perovskite-type ScRh3B: calculated and measured properties

Volume
- calculated, DFT (r2SCAN): 13.7 Å³/atom
- calculated, PET-OMAD-S (machine-learned potential): 13.46 Å³/atom
- calculated, SevenNet-l3i5 (machine-learned potential): 14.11 Å³/atom
- calculated, DFT-PBE: 13.98 Å³/atom
- calculated, PET-MAD-S 1.6 (machine-learned potential): 13.74 Å³/atom
- calculated, SCAN: 13.52 Å³/atom
- calculated, PET-OMat-S (machine-learned potential): 13.96 Å³/atom
- calculated, DFT (LDA): 13.22 Å³/atom
- calculated, MACE-MPA-0 (machine-learned potential): 13.96 Å³/atom
- calculated, r2SCAN+rVV10: 13.58 Å³/atom
- calculated, DFT-PBEsol: 13.5 Å³/atom
- lab: 13.56 Å³/atom (diffraction)

Lattice constant a
- calculated, DFT-PBE: 4.119 Å
- calculated, DFT (r2SCAN): 4.092 Å
- calculated, DFT-PBEsol: 4.071 Å
- lab: 4.08 Å (powder)
- lab: 4.078 Å (antiperovskite)